{"compound": "La2Ga3Ge4", "space_group": "Cmce", "method": "r²SCAN", "volume [Å³ per atom]": 21.2}
{"compound": "AlGaF4", "space_group": "#123", "method": "r2SCAN+D4", "volume [Å³ per atom]": 13.2}
{"compound": "CsAg3Se2", "space_group": "C2/m", "method": "r2SCAN+rVV10", "volume [Å³ per atom]": 25.6, "experimental value": "volume 26.02 Å³/atom (diffraction)"}
{"compound": "rock-salt lithium chloride", "method": "HSE", "volume [Å³ per atom]": 16.7, "experimental value": "volume 17.00 Å³/atom (diffraction)"}
{"compound": "ScLuO2I2", "space_group": "#28", "method": "optB86b-vdW", "volume [Å³ per atom]": 22.6}
{"compound": "VLi5O2F4", "space_group": "#157", "system": "without spin polarization", "method": "r2SCAN+U", "volume [Å³ per atom]": 8.1}
{"compound": "ScAsP4", "space_group": "P21/m", "method": "r²SCAN", "volume [Å³ per atom]": 19.4}
{"compound": "LiRbSiO3", "space_group": "#9", "method": "r²SCAN", "volume [Å³ per atom]": 13.8}
{"compound": "CuLiO2", "space_group": "#14", "method": "r2SCAN+rVV10", "volume [Å³ per atom]": 8.7}
{"compound": "CdYCaNaF8", "space_group": "#119", "method": "r²SCAN", "volume [Å³ per atom]": 13.2}
{"compound": "LiBr3·H2O", "space_group": "#8", "method": "r2SCAN+rVV10", "volume [Å³ per atom]": 22.0}
{"compound": "L12 Fe3Al", "space_group": "Pm-3m", "method": "r²SCAN", "volume [Å³ per atom]": 12.1}
{"compound": "hafnium(IV) nitride", "space_group": "#166", "method": "r2SCAN+rVV10", "volume [Å³ per atom]": 11.9, "experimental value": "Hf3N4 (I-43d): volume 10.75 Å³/atom (diffraction)"}
{"compound": "LiSrAuSbAs", "space_group": "P4/nmm", "method": "GGA-PBE", "volume [Å³ per atom]": 23.9}
{"compound": "EuPt4B", "space_group": "P6/mmm", "method": "r²SCAN", "volume [Å³ per atom]": 16.5, "experimental value": "volume 16.94 Å³/atom (293 K, diffraction)"}
{"compound": "Al2ZnFe3", "space_group": "#12", "method": "r²SCAN", "volume [Å³ per atom]": 12.7}
{"compound": "MgHBr", "space_group": "#166", "method": "r²SCAN", "volume [Å³ per atom]": 18.7}
{"compound": "antimonyl iodide", "space_group": "#129", "method": "vdW-DF3-opt2", "volume [Å³ per atom]": 23.2}
{"compound": "phosphorus oxynitride", "space_group": "#46", "method": "HSE", "volume [Å³ per atom]": 13.4}
{"compound": "TaZrCAs", "space_group": "#164", "method": "r²SCAN", "volume [Å³ per atom]": 15.2}
{"compound": "CeLi8O6", "space_group": "#148", "method": "r²SCAN", "volume [Å³ per atom]": 9.7}
{"compound": "Pb2Tl2Te3", "space_group": "#166", "method": "optB86b-vdW", "volume [Å³ per atom]": 35.0}
{"compound": "GaTi2", "space_group": "#140", "method": "r²SCAN", "volume [Å³ per atom]": 16.6, "experimental value": "GaTi2 (P63/mmc): volume 16.15 Å³/atom (diffraction)"}
{"compound": "CoNbP2", "space_group": "#194", "method": "r²SCAN", "volume [Å³ per atom]": 13.8}